Computed values

Q: What does PBEsol give for Ni2CuAl2 (space group I4/mmm, no. 139) (remark: without LO-TO splitting)?
A: The top zone-centre optical mode is 316 cm^-1.

Q: What does LAK give for Sn4S2SeTe (space group Cmmm, no. 65) (remark: doubtful: it includes the strain energy of another functional's geometry)?
A: The E_form is -0.20 eV/atom.

Task: estimate the rigid-ion Morse (force field) result for Li8GeO6 (space group R-3, no. 148) (+1.6% biaxial strain in the (0001) plane).
Answer: volume per atom 8.5 Å³ per atom
Measurements on unstrained Li8GeO6 (P63cm) find a volume of 9.37 Å³/atom (diffraction).

Q: What does LDA give for CaI2 (space group Pnnm) (+1.6% uniaxial strain along [010])?
A: The volume per atom is 37.9 Å³ per atom.

Q: What does vdW-DF-cx give for InGa3Se3S (space group P3m1, no. 156) (+2% biaxial strain in the (0001) plane, other dimensions held)?
A: The computed minimum direct energy gap is 0.289 eV.

Q: What does PET-OMAD-S (machine-learned potential) give for silver selenide (Ag2Se) (space group Fm-3m, no. 225) (+1.2% biaxial strain in the (001) plane)?
A: The lowest q = 0 optical phonon frequency ν_opt (minus sign if imaginary) is 71.70 cm^-1.

Q: What does PBE0+D3(BJ) give for HfPtS4 (space group P2/m) (+1.6% biaxial strain in the (001) plane) (remark: doubtful: it includes the strain energy of another functional's geometry)?
A: The energy relative to the unstrained structure is 6.115 meV atom⁻¹.

Q: What does PBE give for AlB2-type yttrium disilicide?
A: The volume per atom is 19.2 Å³ per atom.
As measured, it has a volume of 17.71 Å³/atom (diffraction).

Q: What does PBEsol give for InGaAsSb (space group I-4m2, no. 119)?
A: The volume per atom is 28.4 Å³ per atom.

Q: What does r²SCAN+D3(BJ) give for In2GaAlSb4 (space group P3m1, no. 156)?
A: The computed band-gap energy is 0.00 eV.

Q: What does PBEsol give for rocksalt strontium selenide?
A: The volume per atom is 29.7 Å³ per atom.
Measurements on it find a volume of 30.23 Å³/atom (diffraction).

Task: estimate the Stillinger-Weber (force field) result for Cd3Zn3S5Se (space group P3m1, no. 156).
Answer: lowest q = 0 optical phonon frequency ν_opt (minus sign if imaginary) 39.91 cm^-1

Q: What does HSE06 give for Al4As3P (space group P-43m, no. 215)?
A: The computed band-gap energy is 2.05 eV.

Q: What does PBE give for VO2Br (space group P4/mmm)?
A: The E_form is -1.56 eV/atom.

Task: estimate the PBE result for Sn2GeSiO8 (space group Cmm2, no. 35).
Answer: volume per atom 10.7 Å³ per atom

Q: What does rev-vdW-DF2 give for Fe2AsBr (space group P-6m2, no. 187) (at 10 GPa)?
A: The net magnetic moment μ is 0.84 μB/atom.

Task: estimate the r²SCAN+D3(BJ) result for BiSbI6 (space group R3, no. 146).
Answer: computed band-gap energy 2.40 eV

Task: estimate the PBE result for HZO (HfZrO4) (space group P-4m2, no. 115) (+1.12% shear strain between [110] and [001]) (remark: doubtful).
Answer: m_h* (harmonic average over directions) 1.309 mₑ

Task: estimate the PBE+D3(BJ) result for ZrSSe (space group R3m, no. 160).
Answer: volume per atom 22.9 Å³ per atom

Q: What does PBE give for Lu2CoGe4 (space group Cmcm)?
A: The volume per atom is 18.8 Å³ per atom.

Task: estimate the PET-MAD-S 1.6 (machine-learned potential) result for an atomically thin sheet of WMoO6 (-1% biaxial strain in its plane).
Answer: energy relative to the unstrained structure 3.086 meV atom⁻¹ and average in-plane stress σ_2D (+ tensile, − compressive) -2.866 N/m

Q: What does vdW-DF-cx give for GeBi2Sb2Se7 (space group P3m1, no. 156) (remark: doubtful: it includes the strain energy of another functional's geometry)?
A: The E_form is -0.35 eV/atom.

Q: What does optB88-vdW give for Ti3AlGe2 (space group P63/mmc, no. 194)?
A: The volume per atom is 18.3 Å³ per atom.

Task: estimate the r²SCAN+rVV10 result for Ni7AuIn4 (space group P2/m, no. 10) (+3% shear strain between [100] and [010]).
Answer: N(E) within ~0.4 eV of E_F 0.667 states/eV per atom

Task: estimate the BLYP+D3 result for Al2InGaO6 (space group R3, no. 146).
Answer: electron effective mass 0.28 mₑ

Task: estimate the MACE-MPA-0 (machine-learned potential) result for ReMoO5 (space group Cc) (-1% biaxial strain in the (100) plane).
Answer: energy relative to the unstrained structure 1.818 meV atom⁻¹ and average in-plane stress (tensile positive) -2.470 GPa

Task: estimate the SevenNet-l3i5 (machine-learned potential) result for RbAg4In6 (space group P-6m2, no. 187).
Answer: Hill-averaged shear modulus G_H 7.29 GPa, Young's modulus E in the Hill approximation 20.56 GPa, C11 45.68 GPa, C12 33.53 GPa, C13 33.81 GPa and C33 48.33 GPa

Q: What does PBEsol give for TiTa2NbO8 (space group Imm2, no. 44)?
A: The net magnetic moment μ is 0.06 μB/atom.

Q: What does PBE0@PBE give for SnPS3 (space group P21/c, no. 14) (-0.75% biaxial strain in the (001) plane)?
A: The computed band-gap energy is 3.13 eV.

Task: estimate the PBEsol result for Ti2Ga (space group P63/mmc, no. 194) (at 5 GPa).
Answer: volume per atom 15.1 Å³ per atom
As measured, Ti2Ga (P63/mmc) at ambient pressure has a volume of 16.15 Å³/atom (diffraction).

Task: estimate the PBE result for Pb3ZrPtS7 (space group I4mm) (remark: doubtful: it includes the strain energy of another functional's geometry).
Answer: E_form -0.49 eV/atom

Q: What does PBE give for HfTiGe2Si2 (space group F222) (+2.4% biaxial strain in the (001) plane)?
A: The maximum first-shell bond length around hafnium is 2.969 Å and the ε_⊥ (normal to the (001) plane) is -1.064 %.